{"compound": "PbSiCS", "system": "sheet", "method": "DFT-HSE06", "calculated electronic band gap [eV]": 1.22}
{"compound": "Li₂TeO₃", "space_group": "Cc", "method": "MACE-MPA-0 (machine-learned potential)", "bulk modulus B [GPa]": 49}
{"compound": "Ni3TeO6", "space_group": "R3", "experiment": "ordered moment = 2.03 μB (for Ni, neutron powder diffraction)", "method": "DFT-PBE", "largest local spin magnetic moment μ_spin [Bohr magnetons]": 1.511}
{"compound": "PtSe2", "system": "sheet, +1.5% biaxial strain in its plane", "method": "PBE+SOC", "CBM depth below vacuum [eV]": 4.41}